Calculated properties

Calculations on a strontium substitutional on sodium in sodium scandium oxide (NaScO2) (space group No. 166) (doped at 1 in 7, biaxially strained by +4.5% in the (0001) plane) with MACE-MPA-0 (machine-learned potential) yield a ΔE_sub of -0.82 eV.
With WC, we obtain for TaP (space group I41md) a calculated bandgap of 0.00 eV. Experiment gives it a band gap of 0 eV (metallic, no gap).
With rigid-ion Morse (force field), we obtain for zirconium tin oxide (ZrSnO4) (space group No. 88) a mean atomic volume of 11.3 A^3/atom.
With LDA, we obtain for the (110) surface of niobium nitride (NbN) (space group No. 109) (17.5 Å thick) a valence band maximum below the vacuum level of 2.92 eV.
Calculations on the neutral tellurium vacancy (site 1 of 9) in Bi2Sb4Te9 (space group No. 1) (supercell size: 30 atoms) with PBE+D3(BJ) yield a calculated widest band gap in the vicinity of the Fermi level of 0.233 eV and a calculated energy gap between occupied and unoccupied states of 0.233 eV.
Calculations on a TiO2-II(100) slab (space group No. 60) (6.8 Å thick) with GGA-PBE yield an electron affinity (EA) of 5.32 eV. Experiment gives TiO2 (phase not stated) an electron affinity of 3.9 eV.
With LDA, we obtain for the (10-10) surface of LiAuSn2 (space group P-3m1) (3.7 Å film) an E_vac − EF of 4.44 eV.
With r²SCAN, we obtain for a selenium substitutional on nitrogen (site 2 of 4) in HfTi4CN4 (space group No. 160) (25% Se-doped) an average DOS within approximately ±0.4 eV of the Fermi level of 0.416 states/eV per atom.
With GGA-PBE, we obtain for an intermetallic Pd3Zn(0001) slab (space group No. 194) (6.8 Å thick) an E_vac − EF of 4.95 eV.
Calculations on an indium substitutional on aluminum in cadmium aluminum sulfide (CdAl2S4) (space group No. 141) (1 in every 8 substituted) with PET-OMat-S+D3(BJ) (machine-learned potential) yield a ΔE_sub of 1.39 eV.
With rev-vdW-DF2, we obtain for intermetallic AgCu2Sn (space group No. 187) an average DOS within approximately ±0.2 eV of the Fermi level of 0.411 states/eV per atom and a Fermi velocity averaged over the Fermi surface of 9.501 10⁵ m/s.
With BLYP, we obtain for a neutral Ta vacancy in TaNbRu6 (space group P4/mmm) (32-atom cell, from the pure elements) (remark: doubtful: it includes the strain energy of another functional's geometry) a defect formation enthalpy ΔHf of 2.38 eV.
With HSE06@PBE, we obtain for a SnGeO4(110) slab (space group No. 109) (4.7 Å thick) a valence band maximum below the vacuum level of 9.53 eV.
With GLLB-SC, we obtain for a 2D sheet of W2SSe2Te (space group No. 8) (1L) an average electron effective mass of 0.42 m_e.
Calculations on the (110) surface of ferrite (Fe) (6.0 Å thick) with GGA-PBE yield a magnetic moment of 2.61 μB/atom.
With GGA-PBEsol, we obtain for a Hf4CN2(100) slab (space group No. 119) (6.8 Å thick) an average DOS within approximately ±0.2 eV of the Fermi level of 0.375 states/eV per atom.
Calculations on an In4P3As(010) slab (space group No. 8) (4.2 Å thick) with GGA-PBEsol yield an electron affinity (EA) of 3.65 eV.
With LDA, we obtain for the (11-20) surface of titanium nickel silicide (TiNiSi4) (space group No. 166) (5.5 Å thick) an average DOS within approximately ±0.2 eV of the Fermi level of 0.577 states/eV per atom.
With r²SCAN, we obtain for an arsenic substitutional on silicon (next to 4 Si) in GeSi2 (space group No. 156) (1 in every 16 substituted) an a of 3.912 angstrom, a length of lattice vector c of 9.483 angstrom, an average bond length at the dopant site (4 nearest neighbors) of 2.445 angstrom and a per-atom volume change ΔV/V0 of 0.283 %.
Calculations on a 2D sheet of MoSTe with HSE06 (remark: doubtful) yield a valence band maximum below the vacuum level of 6.26 eV.
With GGA-PBEsol, we obtain for Pb substituting for Na in Na6S2O8FCl (space group Fm-3m) (1 in 12) (remark: doubtful) a net spin magnetisation per cell of 1 Bohr magnetons and a maximum local spin moment of 0.139 Bohr magnetons.
Calculations on a bcc In(110) slab (13.4 Å thick) with LDA (remark: doubtful) yield an average DOS within approximately ±0.2 eV of the Fermi level of 0.535 states/eV per atom.
Calculations on neutral mercury on the zinc site (site 1 of 2) in mercury zinc sulfide (HgZn3S4) (space group No. 115) (32-atom supercell, +1.2% in-plane biaxial strain, (001)-oriented in the ordered crystal's frame, pure-element reservoirs) with PET-OMat-S (machine-learned potential) yield a defect formation enthalpy ΔHf of 1.56 eV.
Calculations on intermetallic Ag3Cd (space group No. 194) with r²SCAN (remark: doubtful) yield an average DOS within approximately ±0.4 eV of the Fermi level of 0.340 states/eV per atom.
With LDA, we obtain for KNO3 phase IV (space group No. 62) an a of 5.884 angstrom, a lattice parameter b of 5.268 angstrom, a length of lattice vector c of 8.943 angstrom, a ρ_calc of 2.422 g/cc, a mean NN distance of 1.539 angstrom and a min. internuclear distance of 1.250 angstrom. In experiments on KNO3 (Pnma), a = 5.41 Å (oP20, on the paper's own axes) and the density is 2.109 g/cm³ (orthorhombic, 289 K).
Calculations on Sb substituting for As (site 3 of 8) in As4P (space group Cm) (1 in 24) with r²SCAN yield an average DOS within approximately ±0.4 eV of the Fermi level of 0.124 states/eV per atom.
Calculations on titanium iridium silicide (TiIrSi2) (space group No. 11) with LDA (remark: doubtful: it includes the strain energy of another functional's geometry) yield an enthalpy of formation of -0.69 eV atom⁻¹.
With GGA-PBEsol, we obtain for HfGe2 (space group Cmcm) an average DOS within approximately ±0.2 eV of the Fermi level of 0.268 states/eV per atom.
With GGA-PBE, we obtain for GeSi3C3Sn (space group P3m1) (remark: doubtful: the average over energy may be far from the value at the Fermi level itself, and can even change the other way) an average DOS within approximately ±0.4 eV of the Fermi level of 0.153 states/eV per atom.
Calculations on Sr2Ag2AsPb (space group No. 187) with PBE+D3(BJ) yield a calculated bandgap of 0.00 eV.
Calculations on a vanadium substitutional on titanium in magnesium titanium oxide (Mg3Ti2O7) (space group No. 36) (25% V-doped) with r²SCAN yield a net spin magnetisation per cell of 1.001 Bohr magnetons and a maximum local spin moment of 0.953 Bohr magnetons.
With GGA-PBE, we obtain for B1 KF an enthalpy of formation of -2.71 eV atom⁻¹. In the lab, it shows a formation enthalpy of -568.6 kJ/mol (298 K).